- matlockite-type SrFCl: DFT-PBE ⟨ε_∞⟩ 2.862, directionally averaged long-wavelength refractive index 1.692, birefringence n_∥ − n_⊥ relative to the optic axis -0.018; vs experiment: electronic permittivity = 2.645 (along c), refractive index = 1.627 (tetragonal, at 589 nm, along c)
- MnPdNiAl in P4mm, (110) surface, 4.2 Å film: DFT-PBE avg. NN distance r_NN 2.468 Å, geometric slab thickness excluding atomic radii 2.327 Å, shortest interatomic contact 2.427 Å
- orthorhombic dicesium trisulfide(100) in Cmc2₁, 11.4-Å-thick slab: DFT-r2SCAN electron affinity (EA) 2.49 eV
- hexagonal C2 Si1 Ta1 in P6₃mc: DFT-PBEsol bulk elastic modulus 208 GPa
- hexagonal indium monotelluride in P6₃/mmc: DFT-r2SCAN (remark: doubtful: it includes the strain energy of another functional's geometry) formation energy -0.48 eV/atom; vs experiment: InTe (I4/mcm): formation enthalpy = -17.2 kcal/mol, or -0.373 eV/atom (298 K)
- monoclinic ordered Ge₀.₅Sn₁.₅SiN₄ in Pm: PET-OMat-S (machine-learned potential) formation energy -0.19 eV/atom
- orthorhombic Co1 Mg2 O4 Zn1 in Pmm2: DFT-PBE computed max. energy gap near E_F 0.547 eV, computed E_gap (HOMO-LUMO) 0.020 eV
- Pb3Ge8C in Pm, P substituting for Ge (site 7 of 8), 12.5% P: WC DOS near E_F (about ±0.4 eV) 0.347 states/eV per atom